DFT results

| compound | symmetry | case | method | remark | result | experiment |
|---|---|---|---|---|---|---|
| Ta2TiC3 | Immm | (001) surface, 14.0 Å film | DFT (LDA) | doubtful: it includes the strain energy of another functional's geometry | specific surface energy 4.17 J/m^2 | - |
| In | Cmcm | - | SevenNet-0 (machine-learned potential) | - | mean atomic volume 27.7 Å^3/atom | In (I4/mmm): volume 26.02 Å³/atom (diffraction) |
| CuAu-ordered In0.5Ga0.5P | - | - | GFN1-xTB (tight binding) | - | mean atomic volume 24.1 Å^3/atom | - |
| monoclinic GaTe | C2/m | sheet, 2 layers | r²SCAN+D3(BJ) | - | mean nearest-neighbor separation 2.540 angstrom; thickness t measured between outermost atomic centres 12.99 angstrom; average layer-to-layer distance 7.602 angstrom | - |
| Ga6PAs3Sb2 | P3m1 | neutral As vacancy (site 1 of 3), 36 atoms/cell | DFT-PBE | doubtful | M_tot per cell 0.351 μB; maximum spin magnetic moment on a single atom 0.043 μB | - |
| WSSe | P-3m1 | 2D sheet, 3 ML | PBE+D3(BJ) | doubtful | electron affinity (EA) 4.26 eV | - |
| fluorite-type CoSi2 | Fm-3m | - | PW91 | - | density of electronic states g(E) within roughly 0.2 eV on either side of the Fermi level 0.337 states/eV per atom; average Fermi velocity 7.631 10⁵ m/s | - |
| Zn3SSeTe | P3m1 | neutral Zn vacancy (next to 1 S and 3 Se), 36 atoms/cell | r²SCAN+rVV10 | doubtful: the moment doesn't fit the electron count, so bands are partly filled on this k-mesh | M_tot per cell 0.653 μB; maximum spin magnetic moment on a single atom 0.075 μB | - |
| NbWMo2S8 | Pm | sheet, 2 layers | RPBE | - | electron work function 5.80 eV | - |
| GaAl2N3 | P3m1 | neutral Li in an interstitial position, 24 atoms/cell | PBE+D3(BJ) | doubtful | M_tot per cell 0.249 μB; maximum spin magnetic moment on a single atom 0.006 μB | - |
| Y2LuScO6 | R3 | - | DFT-PBEsol | doubtful: it includes the strain energy of another functional's geometry | E_f -3.60 eV atom⁻¹ | - |
| Ni2Al5 | C2/m | - | revPBE | - | density of electronic states g(E) within roughly 0.2 eV on either side of the Fermi level 0.354 states/eV per atom | - |